First-principles data

* CrFeIr2 in P2/m: DFT (PBEsol) total magnetic moment per atom 0.3 μB per atom
* Mn2FeAs in F-43m: OFR2 (remark: doubtful) total magnetic moment per atom 0.7 μB per atom
* cubic perovskite potassium manganese chloride, at p = 1 GPa: HSE06 hybrid DFT total magnetic moment per atom 0.0 μB per atom
* Co3FeTi4 in I4/mmm, ordered I4/mmm structure with 50% unlike-atom pairs: DFT (PBEsol) total magnetic moment per atom 0.3 μB per atom
* Ni7Rh in Fm-3m, -2.4% biaxial strain parallel to (001), zero out-of-plane strain: DFT (PBEsol) total magnetic moment per atom 0.6 μB per atom
* Ti2Ag3 in I4/mmm: revTPSS total magnetic moment per atom 0.4 μB per atom
* K3ErV2O8 in P-3m1: HSE06 hybrid DFT total magnetic moment per atom 0.2 μB per atom
* CoRhMnGe in F-43m: r²SCAN-L total magnetic moment per atom 1.3 μB per atom; vs measured: saturation moment per atom 1.225 μB (LiMgPdSn-type (Y-type) cubic Heusler, 5 K, vibrating sample magnetometry up to 50 kOe)
* CoAg4Al3 in Pm, on the lattice of CoAg4Cu3: r2SCAN meta-GGA total magnetic moment per atom 0.0 μB per atom
* Al6Ir3Co3Ta4 in C2: r2SCAN meta-GGA total magnetic moment per atom 0.3 μB per atom
* MnAu3Ga in P21/m, spins alternating (010) planes: TASK total magnetic moment per atom 0.0 μB per atom
* Fe7Pd2 in P-3m1: r2SCAN meta-GGA total magnetic moment per atom 2.4 μB per atom